DFT results

Compound  Symmetry  Case  Theory  Remark  EA [eV]  lab value
AlGa5Se3S3  -  sheet  r2SCAN  doubtful  3.84  -
ordered GaP0.4As0.6  Imm2  (100) surface, 5.9 Å film  r2SCAN  -  4.83  -
tetradymite-type Bi2Te2Se  -  freestanding sheet, 1 layer  vdW-DF2  -  4.88  -
LuTaO4  Pc  (010) surface, 5.0 Å film  LDA  -  3.80  -
W2MoS4Se2  Cm  sheet, 1 layer  HSE06@PBE  -  3.53  -
ordered Sc0.8Al0.2N  Immm  (010) surface, 6.6 Å film  r2SCAN  -  2.95  -
rock-salt MgSe  Fm-3m  (110) surface, 7.8 Å film  PBEsol  -  4.09  -
AlGa2PAs2  I-4m2  (100) surface, 7.9 Å film  revPBE+D3  -  3.88  -
HfO2  -  (100) film, about 12 Å thick, with Se for the outermost O  PBEsol  -  5.01  -
GaTlSeTe  P4/mbm  (100) surface, 8.5 Å film  PBE  -  4.68  -
AlCoO3  R-3  (10-11) surface, 7.9 Å film  SCAN  -  5.52  -
LiF  -  film with its surfaces parallel to the (001) planes, about 10 Å thick  PBEsol  -  0.72  -
ordered In0.5Ga0.5Se  P3m1  freestanding sheet, 2 layers  PBE+D3(BJ)  -  4.63  -
GaIn5N6  P31m  (10-10) surface, 10.4 Å film  r2SCAN  -  4.71  -
VNbO5  Cm  (010) surface, 9.3 Å film  LDA  -  5.47  -
thenardite (Na2SO4)  Fddd  (010) surface, 4.9 Å film  HSE03  -  1.69  -
ordered Cd0.5Zn0.5S  -  film with its surfaces parallel to the (11-20) planes, about 8 Å thick (on the ordered crystal's own axes), with Te for the outermost S  PBE  -  3.60  -
wurtzite CdO  P63mc  (10-10) surface, 15.7 Å film  PBE+D3(BJ)  -  5.28  -
TiS2  P63/mmc  freestanding sheet, 4 layers  HSE06  -  5.83  -
tetragonal GeO2  -  (001) surface, 7.2 Å film  PBEsol  -  6.46  -
Al4PAs2Sb  Cm  (010) surface, 8.1 Å film  PBEsol  -  4.35  -
zinc-blende CdSe  F-43m  (110) surface, 8.6 Å film  HSE06@PBE  -  4.10  CdSe (P63mc): electron affinity = 4.95 eV (approximate value)
ε-InSe  -  freestanding sheet, 1 layer  HSEsol  -  4.16  InSe (layered, R3m): electron affinity = 4.45 eV (few layers)
SnGe2N4  P21/m  (010) surface, 6.4 Å film  PBEsol  -  5.48  -